Computed values

| Compound | Space group | Case | Theory | Remark | Result | observed |
|---|---|---|---|---|---|---|
| hexagonal bismuth niobium silicide BiNbSi2 | #186 | - | WC | doubtful: it includes the strain energy of another functional's geometry | E_f 0.69 eV/atom | - |
| tetragonal calcium magnesium chloride CaMgCl4 | #123 | - | DFT (PBEsol) | without LO-TO splitting | top zone-centre optical mode 250 cm⁻¹ | - |
| rhombohedral C1 N1 Nb1 Ta1 | #160 | +1% biaxial strain parallel to (0001) | DFT (PBEsol) | - | strain along the (0001) plane normal -0.785 % | - |
| tetragonal B1 Co6 N1 Zn2 | #123 | - | HSE06 hybrid DFT | - | max. atomic spin moment m_s 1.568 Bohr magnetons | - |
| trigonal Ni1 Se1 Te1 | #156 | +2% [0001] uniaxial strain, lateral dimensions fixed | DFT (PBEsol) | - | DOS near E_F (about ±0.2 eV) 0.491 states/eV per atom; mean Fermi velocity ⟨v_F⟩ 5.420 10⁵ m/s; E_strained − E_unstrained 1.833 meV per atom; applied uniaxial stress (σ > 0 for tension) 1.510 GPa | - |
| perovskite KZnF3 | - | - | DFT (PBEsol) | without LO-TO splitting | top zone-centre optical mode 422 cm⁻¹ | highest zone-centre phonon = 408.1 cm⁻¹ (single crystal, infrared reflectivity at room temperature) |
| awaruite (Ni3Fe) | - | P = 7.5 GPa | WC | - | DOS near E_F (about ±0.2 eV) 0.694 states/eV per atom; mean Fermi velocity ⟨v_F⟩ 3.142 10⁵ m/s; spin polarization near the Fermi level -56.42 %; max. atomic spin moment m_s 2.857 Bohr magnetons | Ni3Fe (Cu3Au type, Pm-3m) at ambient pressure: ordered moment = 2.97 μB (for Fe, ordered, neutron diffraction) |
| hexagonal tungsten carbide WC | #186 | - | r2SCAN meta-GGA | - | atomic volume 12.6 Å³/atom | WC (P-6m2): volume = 10.38 Å³/atom (300 K, diffraction) |
| rock-salt HfN | Fm-3m | - | r2SCAN meta-GGA | - | DOS near E_F (about ±0.2 eV) 0.299 states/eV per atom; mean Fermi velocity ⟨v_F⟩ 11.09 10⁵ m/s | - |
| MgCd3Te4 | P3m1 | +1% uniaxial strain along [11-20] | DFT (PBE) | - | E_strained − E_unstrained 0.362 meV per atom; applied uniaxial stress (σ > 0 for tension) 0.360 GPa | - |
| orthorhombic C1 N3 Zr4 | #65 | - | DFT-LDA | - | DOS near E_F (about ±0.2 eV) 0.278 states/eV per atom | - |
| trigonal Mo1 S1 Se3 V1 | #156 | keeping the WMoSSe3 lattice | HSE06 hybrid DFT | - | magnetization M 0.17 μ_B/atom | - |